Task: estimate the DFT-r2SCAN result for O4TiZr in Pmmm (+2.4% [010] uniaxial strain, lateral dimensions fixed).
Answer: theoretical direct band gap 2.260 eV
When unstrained O4TiZr (alloy, Pbcn) is measured, the band gap is 3.65 eV (diffuse reflectance at room temperature).

Q: What does DFT-r2SCAN give for Mg3O12Si2Ti2Zn in P1 (in the Mg3ZnGe2Si2O12 lattice)?
A: The mean nearest-neighbor separation is 1.767 Å and the avg. NN distance at the Ti site (4 neighbors) is 1.814 Å.

Q: What does AM05 give for Ag3Au8 in C2/m?
A: The cell volume per atom is 17 Å3/atom.

Task: estimate the DFT-PBEsol result for Cd2N2Ni3Y3 in R-3m (in the Y3Ni3Zn2N2 lattice).
Answer: theoretical energy gap 0.0 eV